DFT results

Task: estimate the MS2 result for cubic LaRu4P12 (Im-3, No. 204).
Answer: volume 15.4 Å³ per atom

Q: What does r2SCAN0 give for monoclinic neodymium phosphate (remark: of the electrons alone, at long wavelengths)?
A: The optical index n is 1.75 and the n_max − n_min is 0.0586.
As measured, NdPO4 (P21/c) has a refractive index of 1.793 (monazite, at 589 nm, least principal value, natural mineral).

Q: What does SCAN give for cubic LiZnP (lithium zinc phosphide) (F-43m, No. 216)?
A: The volume is 15.3 Å³ per atom.
Experimentally, it has a volume of 16.08 Å³/atom (diffraction).

Task: estimate the DD-RSH-CAM result for orthorhombic ZrGeTe4 (Cmc2_1, No. 36) (structure from r2SCAN with the rVV10 vdW correction) (remark: without spin–orbit coupling, which may invert its bands).
Answer: theoretical bandgap energy 0.68 eV
In the lab, it shows an optical gap of 0.5 eV (roughly, an indirect gap, at room temperature, from a Tauc plot, on bulk flakes).

Q: What does PBE0 give for Co2SiO4 (Pnma)?
A: The length of lattice vector a is 10.285 Å, the b-axis lattice constant is 6.009 Å and the c-axis length is 4.782 Å.
Experimentally, it has a = 10.3 Å (diffraction, on the paper's own axes).

Task: estimate the LAK result for chalcopyrite cadmium tin arsenide.
Answer: length of lattice vector a 6.271 Å and c-axis length 12.268 Å
Experimentally, CdSnAs2 (I-42d) has a = 6.093 Å.

Q: What does optB88-vdW give for defect chalcopyrite HgIn2Te4 (I-4, No. 82)?
A: The length of lattice vector a is 6.342 Å and the c-axis length is 12.609 Å.
Experiment gives it a = 6.186, c = 12.37 Å (defect chalcopyrite, 298 K, structure assignment uncertain).

Q: What does r2SCAN meta-GGA give for hcp Re (P63/mmc)?
A: The G (polycrystalline average) is 182 GPa, the isotropic Young's modulus is 472 GPa, the isotropic Poisson ratio ν is 0.298, the C11 is 653 GPa, the C12 is 290 GPa and the C13 is 224 GPa.
Experiment gives Re (P63/mmc) a shear modulus of 181 GPa (polycrystal, 298 K), a Young's modulus of 460 GPa (hcp, 293 K), a Poisson's ratio of 0.26 (hcp), a C11 of 613 GPa (hcp, single crystal), a C12 of 274.91 GPa (hcp, single crystal, 298 K, adiabatic) and a C13 of 206 GPa (single crystal, 298 K).

Task: estimate the revPBE result for CaO (calcium oxide).
Answer: transverse optical phonon frequency at the Γ point 240 1/cm
Experimentally, it has a zone-centre TO phonon of 300 cm⁻¹ (infrared).

Task: estimate the HSE06+D3 result for CeN (Fm-3m).
Answer: theoretical bandgap energy 0.00 eV
Measurements on it find a band gap of 0 eV (a metal, no gap).

Q: What does PET-OMat (a learned potential that was trained on PBE), at its own relaxed structure and not DFT's give for Na2SO3 (P-3)?
A: The volume is 13.7 Å³ per atom.
When Na2SO3 (P-3) is measured, the volume is 13.10 Å³/atom (diffraction).

Task: estimate the DFT-LDA result for NiO (Fm-3m) (remark: of the electrons alone, at long wavelengths).
Answer: optical index n 6.16 and n_max − n_min 0.000
In experiments on it, the refractive index is 2.33 (298 K, in the visible) and the size of the birefringence is 0.003 (at 590 nm, thin layer, single antiferromagnetic domain below Néel temperature, optic axis [111], approximate).

Q: What does r2SCAN+D4 give for monoclinic Cu2GeS3 (Cc)?
A: The ΔH_f is -0.41 eV atom⁻¹.
Measurements on it find a formation enthalpy of -226 kJ/mol (298 K, EMF).

Task: estimate the SCAN result for rock-salt ZrC (Fm-3m).
Answer: ΔH_f -0.99 eV atom⁻¹
In the lab, ZrC (Fm-3m) shows a formation enthalpy of -45 kcal/mol (298 K).

Q: What does r2SCAN, Reuss's bound, as under hydrostatic pressure give for calcite CaCO3 (R-3c)?
A: The bulk modulus is 79 GPa.
When CaCO3 (R-3c) is measured, the bulk modulus is 74.68 GPa (calcite, 298 K, adiabatic, Hill average from measured single-crystal stiffnesses, ultrasonic pulse).

Q: What does PBE0 give for orthorhombic SbF3 (antimony trifluoride) (Ama2, No. 40)?
A: The ΔH_f is -2.39 eV atom⁻¹.
As measured, it has a formation enthalpy of -915.5 kJ/mol (orthorhombic, 298 K).

Q: What does BEEF-vdW give for Magnéli phase V5O9 (P-1)?
A: The ΔH_f is -2.35 eV atom⁻¹.
Experimentally, V5O9 (P-1) has a formation enthalpy of -3380.4 kJ/mol (298 K).

Task: estimate the DD-RSH-CAM with spin-orbit coupling result for KTaO3 (Pm-3m) (on the r2SCAN structure).
Answer: theoretical bandgap energy 4.44 eV
Measurements on KTaO3 (Pm-3m) find a band gap of 3.6 eV (powder, diffuse reflectance absorption spectroscopy).

Q: What does optB86b-vdW give for monoclinic K2WO4 (potassium tungstate) (C2/m, No. 12)?
A: The volume is 18.2 Å³ per atom.
In the lab, it shows a volume of 18.36 Å³/atom (diffraction).

Q: What does optB86b-vdW give for orthorhombic osmium diboride?
A: The ΔH_f is -0.20 eV atom⁻¹.

Task: estimate the LC-ωPBE result for ThOTe (P4/nmm) (on the r2SCAN structure) (remark: it relaxed far from the starting structure).
Answer: theoretical bandgap energy 5.71 eV
Experiment gives it an optical gap of 1.45 eV (at an unstated temperature, by optical absorption, on a single crystal).

Task: estimate the r2SCAN+rVV10 result for rhombohedral K2Ca(CO3)2 (R-3m, No. 166).
Answer: ΔH_f -2.22 eV atom⁻¹

Q: What does G0W0@r2SCAN, plus r2SCAN's shift by spin-orbit coupling give for Bi2Mo3O12 (P21/c) (on the r2SCAN structure)?
A: The theoretical E_g^dir is 4.01 eV.
Experiment gives it a band gap of 2.88 eV.

Task: estimate the CAM-B3LYP result for cubic TlCl (thallium chloride) (Pm-3m, No. 221) (structure from r2SCAN with the rVV10 vdW correction).
Answer: theoretical bandgap energy 5.36 eV
Measurements on it find a band gap of 3.2 eV (cubic).